Simulation summary

CsGaCuAs2 (P-4m2)
functional: PBE
remark: doubtful
electronic DOS in a window of about ±0.2 eV centered on the Fermi energy: 0.213 states/eV per atom

ordered Mg₀.₇₅Zn₀.₂₅O (Pm3̄m, cubic), ε = -4.5% along [111], all other strain components zero
functional: PBE
calculated band-gap energy: 2.34 eV

ordered Zr₀.₅Ti₀.₅O₂ (P2/c, monoclinic), (001) in-plane biaxial strain of -2.4%
functional: PBEsol
calculated minimum direct band gap: 3.119 eV
experiment: unstrained Zr0.5Ti0.5O2 (alloy, Pbcn): band gap = 3.65 eV (diffuse reflectance at room temperature)

molybdenum mononitride (P6₃/mmc, hexagonal), uniaxially strained by +2.4% along [0001]
functional: r2SCAN
average transverse strain: -0.584 %

WMo3O12, sheet
functional: HSEsol
remark: doubtful
ionization energy: 9.09 eV

Y2Sc2GaN5 (R3m), -1% biaxial strain in the (0001) plane
functional: MS2
hole effective mass (harmonic mean over directions): 0.663 m₀

ordered AlP₀.₂₅As₀.₇₅ (Amm2, orthorhombic), (001) in-plane biaxial strain of -1.6%
functional: HSE06
calculated band-gap energy: 1.91 eV

YInGa₄Al₂N₈ (Pm, monoclinic), uniaxially strained by +2.4% along [100]
functional: LDA
CBM effective mass: 0.19 m₀